Formula & Space group & System & observed & Functional & Remark & Result \\
\hline
BaCo2Si & P6_3/mmc, #194 & -2.4% biaxial strain in the (0001) plane & - & PBEsol & doubtful & c-axis length 11.15 Å; out-of-plane strain ε⊥ for the (0001) orientation 1.101 % \\
Hf2CoGe2 & C2/m, #12 & at 15 GPa & - & r²SCAN & doubtful & c-axis length 9.251 Å \\
Sc2Co3Si & P6_3/mmc, #194 & - & a = 4.945, c = 7.91 Å (diffraction) & r²SCAN & doubtful: two programs disagree under PBEsol & c-axis length 7.418 Å \\
K2NiF4-type calcium orthogermanate & - & -0.75% biaxial strain in the (100) plane & unstrained Ca2GeO4 (K2NiF4 type, I4/mmm): a = 3.7, c = 11.88 Å (298 K, X-ray powder diffraction), density = 4.42 g/cm³ (298 K, X-ray density, X-ray powder diffraction) & HSE06 & - & c-axis length 11.63 Å; density ρ 4.452 g/cm^3; average nearest-neighbour interatomic distance 1.975 Å; shortest bond length from Ca to its first coordination sphere 2.246 Å; longest center-to-vertex distance in the Ca coordination polyhedron 2.643 Å; out-of-plane strain ε⊥ for the (100) orientation 0.507 % \\
Au7Pt & I4/mmm & - & - & r²SCAN & doubtful & c-axis length 15.96 Å \\
SeO2 & P42/mbc & -1.2% uniaxial strain along [100] & unstrained SeO2 (selenolite, P42/mbc): a = 8.37, c = 5.06 Å, density = 4.16 g/cm³ (calculated from X-ray cell) & r²SCAN+D3(BJ) & - & c-axis length 5.070 Å; density ρ 4.250 g/cm^3; average nearest-neighbour interatomic distance 1.694 Å; shortest bond length from O to its first coordination sphere 1.638 Å; longest center-to-vertex distance in the O coordination polyhedron 1.808 Å; mean transverse strain ε_trans 0.409 % \\
LaYO3 (lanthanum yttrium oxide) & R-3, #148 & -1.5% biaxial strain in the (11-20) plane & - & HSE06 & - & c-axis length 15.31 Å; density ρ 5.836 g/cm^3; average nearest-neighbour interatomic distance 2.263 Å; shortest bond length from Y to its first coordination sphere 2.234 Å; longest center-to-vertex distance in the Y coordination polyhedron 2.339 Å; out-of-plane strain ε⊥ for the (11-20) orientation 1.315 % \\
ZnRhSi2 & P4/nmm, #129 & +3% uniaxial strain along [010] & - & r²SCAN & - & c-axis length 9.126 Å; density ρ 6.372 g/cm^3; average nearest-neighbour interatomic distance 2.439 Å; shortest bond length from Rh to its first coordination sphere 2.385 Å; longest center-to-vertex distance in the Rh coordination polyhedron 2.715 Å; mean transverse strain ε_trans -1.094 % \\
Nb4W5Mo & P4/mmm & -0.8% uniaxial strain along [100] & - & r²SCAN & - & c-axis length 16.14 Å; density ρ 13.90 g/cm^3; average nearest-neighbour interatomic distance 2.773 Å; shortest bond length from W to its first coordination sphere 2.748 Å; longest center-to-vertex distance in the W coordination polyhedron 3.255 Å; mean transverse strain ε_trans 0.224 % \\
Au4B & R-3m, #166 & - & - & r²SCAN & doubtful & c-axis length 15.35 Å \\
CaHgPH & R-3m, #166 & - & - & PBEsol & doubtful & c-axis length 28.22 Å \\
Ba3N & Cmme, #67 & - & - & r²SCAN & doubtful & c-axis length 4.352 Å \\
kesterite CZTSe & I-4, #82 & -1% uniaxial strain along [100] & unstrained Cu2ZnSnSe4 (I-4): density = 5.67 g/cm³; unstrained Cu2ZnSnSe4 (tetragonal, I-4): c = 11.338 Å & r²SCAN & - & c-axis length 11.43 Å; density ρ 5.644 g/cm^3; average nearest-neighbour interatomic distance 2.439 Å; shortest bond length from Zn to its first coordination sphere 2.461 Å; longest center-to-vertex distance in the Zn coordination polyhedron 2.462 Å; mean transverse strain ε_trans 0.385 % \\
Cd2GeO4 (cadmium orthogermanate) & I4/mmm, #139 & - & - & r²SCAN & doubtful: two programs disagree under PBEsol & c-axis length 11.69 Å \\
2H-tantalum diselenide & P6_3/mmc, #194 & -3% uniaxial strain along [11-20] & unstrained TaSe2 (2H, P63/mmc): density = 8.669 g/cm³; unstrained TaSe2 (P63/mmc): a = 3.437, c = 12.8 Å (powder XRD) & r²SCAN+D3(BJ) & - & c-axis length 13.01 Å; density ρ 8.584 g/cm^3; average nearest-neighbour interatomic distance 2.574 Å; shortest bond length from Se to its first coordination sphere 2.574 Å; longest center-to-vertex distance in the Se coordination polyhedron 2.601 Å; mean transverse strain ε_trans 0.603 % \\
Sr2Pd3CuBi4 & P-4m2 & -1.6% uniaxial strain along [100] & - & r²SCAN & - & c-axis length 11.21 Å; density ρ 9.143 g/cm^3; average nearest-neighbour interatomic distance 2.900 Å; shortest bond length from Pd to its first coordination sphere 2.713 Å; longest center-to-vertex distance in the Pd coordination polyhedron 2.805 Å; mean transverse strain ε_trans 0.644 % \\
Au2Co2TeO6 & C2/m, #12 & - & - & r²SCAN & doubtful & c-axis length 6.336 Å; ∠(a, c) of the conventional cell 103.9 deg; average Au-site bond length (2 nearest neighbors) 2.050 Å \\
LaFCl2 & R3m & +1.5% uniaxial strain along [1-100] & - & HSE06+D3 & doubtful: the cell may not be fully relaxed & c-axis length 19.62 Å; mean transverse strain ε_trans -0.360 % \\
Ag3Sn & P6_3/mmc, #194 & +0.8% biaxial strain in the (10-10) plane & unstrained Ag3Sn (Cu3Ti type (oP8), Pmmn): density = 9.93 g/cm³ & r²SCAN & - & c-axis length 4.822 Å; density ρ 9.673 g/cm^3; average nearest-neighbour interatomic distance 2.956 Å; shortest bond length from Sn to its first coordination sphere 2.989 Å; longest center-to-vertex distance in the Sn coordination polyhedron 3.043 Å; out-of-plane strain ε⊥ for the (10-10) orientation -1.012 % \\
TiGeSe & P4/nmm, #129 & -0.5% uniaxial strain along [100] & - & r²SCAN & - & c-axis length 7.910 Å; density ρ 6.475 g/cm^3; average nearest-neighbour interatomic distance 2.649 Å; shortest bond length from Ti to its first coordination sphere 2.703 Å; longest center-to-vertex distance in the Ti coordination polyhedron 2.847 Å; mean transverse strain ε_trans 0.118 % \\
Lu3PdNi2 & P4/mmm, #123 & +1% biaxial strain in the (100) plane & - & r²SCAN & - & c-axis length 10.16 Å; density ρ 11.18 g/cm^3; average nearest-neighbour interatomic distance 2.870 Å; shortest bond length from Lu to its first coordination sphere 2.852 Å; longest center-to-vertex distance in the Lu coordination polyhedron 3.581 Å; out-of-plane strain ε⊥ for the (100) orientation -0.889 % \\
Fe4AlSi3 & P4/mmm, #123 & -1.6% biaxial strain in the (100) plane & - & r²SCAN & - & c-axis length 5.417 Å; density ρ 6.838 g/cm^3; average nearest-neighbour interatomic distance 2.332 Å; shortest bond length from Al to its first coordination sphere 2.365 Å; longest center-to-vertex distance in the Al coordination polyhedron 2.403 Å; out-of-plane strain ε⊥ for the (100) orientation 0.990 % \\
Nb2CoIrNi8 & P-4m2, #115 & +0.8% uniaxial strain along [100] & - & PBEsol & - & c-axis length 6.531 Å; density ρ 10.69 g/cm^3; average nearest-neighbour interatomic distance 2.434 Å; shortest bond length from Nb to its first coordination sphere 2.704 Å; longest center-to-vertex distance in the Nb coordination polyhedron 2.857 Å; mean transverse strain ε_trans -0.223 % \\
Y2MnZrS6 & R3, #146 & -1.6% biaxial strain in the (10-10) plane & - & HSE06 & - & c-axis length 17.58 Å; density ρ 3.793 g/cm^3; average nearest-neighbour interatomic distance 2.554 Å; shortest bond length from Zr to its first coordination sphere 2.509 Å; longest center-to-vertex distance in the Zr coordination polyhedron 2.611 Å; out-of-plane strain ε⊥ for the (10-10) orientation 1.666 % \\